Calculations on tetragonal Al4Co5Ge [P4/mmm] (uniaxially strained by +1% along [001]) with r²SCAN+SOC yield a net moment of 0.16 μB per atom.
Calculations on Mg4STe3 [R3m] with optPBE-vdW yield a volume of 31.4 Å³ per atom.
Calculations on ZnSnP2 [P-4m2] with DFT (PBEsol) yield an energy of formation of -0.18 eV per atom. When ZnSnP2 (I-42d) is measured, the formation enthalpy is -86.6 kJ/mol.
Calculations on tetragonal AlInTa2 [I-4m2] with DFT (PBEsol) yield a volume of 17.8 Å³ per atom.
Calculations on Cd2Zn2SeTe3 [P-4m2] with MACE-MPA-0 (machine-learned potential) yield a bulk modulus of 42 GPa.
Calculations on monoclinic Sb2As2TeSe5 [Cm] with rVV10 yield a computed band gap of 0.24 eV.
Calculations on monoclinic Ga2Au2P2SbAs [P2] with r²SCAN+rVV10 yield a volume of 22.5 Å³ per atom.
Calculations on tetragonal Sr4S3Se [P4/mmm] (P = 0.5 GPa) with MACE-MPA-0+D3(BJ) (machine-learned potential) yield a volume of 27.4 Å³ per atom.
Calculations on cubic AlZnAuTi [F-43m] with DFT (r2SCAN) yield a density of 8.880 g/cm³, a mean distance to the nearest neighbour of 2.736 Å, a lattice constant a of 6.318 Å and a mean distance from the Au site to its 8 nearest neighbours of 2.736 Å.
Calculations on SrCaN4 [C2] (+2% uniaxial strain along [010], other dimensions held) with optB88-vdW yield a computed band gap of 0.00 eV.
Calculations on triclinic In2Ga2TeS3Se2 [P1] with DFT (r2SCAN) (remark: doubtful) yield a hole mass (harmonic mean over directions) of 1.204 m_e.
With DFT (PBEsol), we obtain for rhombohedral Al4Ti [R-3m] a volume of 16.3 Å³ per atom.
Calculations on monoclinic HgZn2AgMg2 [C2/m] ((001) plane strained biaxially by +1.5%) with DFT (PBEsol) (remark: doubtful) yield an energy relative to the unstrained cell of 3.905 meV/atom.
With DFT (PBEsol), we obtain for orthorhombic Al2IrRu2Ti [Cmmm] a lowest optical phonon at the zone centre (negative if imaginary) of 121.5 cm⁻¹.
With rVV10, we obtain for Sn3ZnO4 [Amm2] a bulk modulus of 34 GPa.
With DFT (PBEsol), we obtain for monoclinic BaCO3 [P2_1/m] a static permittivity of 8.1. Measurements on BaCO3 (Pnma) find a static permittivity of 8.53 (291 K, at 200 kHz).
Calculations on hexagonal Al5Mo [P-62m] with DFT-LDA yield a density of states within about 0.2 eV of the Fermi level of 0.582 states/eV per atom.
Calculations on hexagonal SbCu [P6_3/mmc] with vdW-DF3-opt2 (remark: doubtful: it includes the strain energy of another functional's geometry) yield an energy of formation of 0.04 eV per atom.
With DFT (PBEsol), we obtain for tetragonal AlCuNi2 [I4/mmm] ((001) plane strained biaxially by +1%) a volume of 11.2 Å³ per atom.
Calculations on tetragonal IrFeSrP2 [I-4m2] with PBEsol+DMFT yield a largest lasting moment of a d shell in the paramagnet of 0.187 μB, a largest instantaneous moment of a d shell of 1.698 μB and a mass enhancement of the quasiparticles of 1.178.
With vdW-DF3-opt1, we obtain for cubic Mg2C [Fm-3m] ((001) plane strained biaxially by -1.5%) a volume of 12.8 Å³ per atom.
Calculations on rhombohedral Mg2Be2Se3Te [R3m] with DFT (r2SCAN) yield a density of 3.864 g/cm³, a mean distance to the nearest neighbour of 2.374 Å, a lattice constant a of 3.990 Å, a lattice constant c of 40.32 Å and a mean distance from the Mg site to its 4 nearest neighbours of 2.608 Å.
With SevenNet-l3i5 (machine-learned potential), we obtain for tetragonal Ga2CdSe4 [P-42m] a volume of 27.0 Å³ per atom. Experiment gives Ga2CdSe4 (I-4) a volume of 25.28 Å³/atom (diffraction).
With HSEsol, we obtain for MgHg2Zn2Se5 [I-4m2] a volume of 25.3 Å³ per atom.